Within DFT (r2SCAN), Y4P3Se (I4/mmm) is found to have an elastic constant C$_{11}$ of 214 GPa, an elastic constant C$_{12}$ of 28.6 GPa, an elastic constant C$_{13}$ of 28.6 GPa, an elastic constant C$_{33}$ of 213 GPa, an elastic constant C$_{44}$ of 49.3 GPa and an elastic constant C$_{66}$ of 49.5 GPa.

Sc$_2$LaO$_2$N (P$\bar{3}$m1, No. 164) was studied in DFT (r2SCAN), where its Im ε$_{inter}$ at ħω = 0.5 eV equals 30, its Im ε$_{inter}$ at ħω = 0.75 eV equals 40, its Im ε$_{inter}$ at ħω = 1 eV equals 37, its Im ε$_{inter}$ at ħω = 1.25 eV equals 24, its Im ε$_{inter}$ at ħω = 1.5 eV equals 11 and its Im ε$_{inter}$ at ħω = 2 eV equals 3.9.

Within DFT (r2SCAN), Au$_4$Cu$_3$Pt (C2/m, No. 12) is found to have a real part of the dielectric constant at a wavelength of 633 nm of -10 and an imaginary part of the relative permittivity at 633 nm of 15.

Within DFT (r2SCAN), SnRh$_2$Ba (P6$_3$/mmc, No. 194) is found to have a reflectance at a wavelength of 450 nm of 47 %, a reflectance at a wavelength of 550 nm of 48 %, a reflectance at a wavelength of 633 nm of 50 % and a reflectance at a wavelength of 650 nm of 51 %.

Within DFT (r2SCAN), MgAg2Zn9 (P6/mmm) is found to have a spectral position of the reflectivity minimum of 660 nm and a reflectivity at the bottom of the spectral dip of 76 %.

VScP (Pnma, No. 62) was studied in DFT (r2SCAN), where its elastic constant C$_{11}$ equals 268 GPa, its elastic constant C$_{12}$ equals 95.9 GPa, its elastic constant C$_{13}$ equals 65.4 GPa, its elastic constant C$_{22}$ equals 212 GPa, its elastic constant C$_{23}$ equals 75.1 GPa and its elastic constant C$_{33}$ equals 286 GPa.

Experiment gives MnUO4 (Imma) a volume of 13.06 Å³/atom (diffraction). Within r2SCAN+U, manganese uranate (Cmmm, No. 65) is found to have an average volume per atom of 13.1 A^3/atom.

Within r2SCAN+rVV10, C$_{13}$H$_{14}$N$_4$O$_5$ (P$\bar{1}$, No. 2) is found to have a nearest-neighbour H–N distance of 1.04 Å, a nearest-neighbour C–H distance of 1.08 Å, a nearest-neighbour O–N distance of 1.23 Å, a nearest-neighbour C–O distance of 1.25 Å and a nearest-neighbour C–N distance of 1.34 Å.

Within DFT (r2SCAN), Hf3V2Ga3 (P63/mcm) is found to have a Bader partial charge averaged over Hf sites of 1.11 e, a Bader partial charge averaged over V sites of 0.65 e and a Bader partial charge averaged over Ga sites of -1.55 e.

Within hybrid DFT (HSE06), Cs$_2$O$_2$Cl (C2/m, No. 12) is found to have a calculated E$_g$ of 2.52 eV.

Al$_3$Zn$_4$MgY$_2$ (P$\bar{4}$m2, No. 115) was studied in DFT (r2SCAN), where its elastic constant C$_{11}$ equals 134 GPa, its elastic constant C$_{12}$ equals 35.9 GPa, its elastic constant C$_{13}$ equals 58.7 GPa, its elastic constant C$_{33}$ equals 117 GPa, its elastic constant C$_{44}$ equals 48.2 GPa and its elastic constant C$_{66}$ equals 53.1 GPa.

Within DFT (r2SCAN), Mg2Ag3Ga4 (C2/m) is found to have a bulk resistivity times mean free path along the axis where the product is largest of 16.2 ×10⁻¹⁶ Ω m².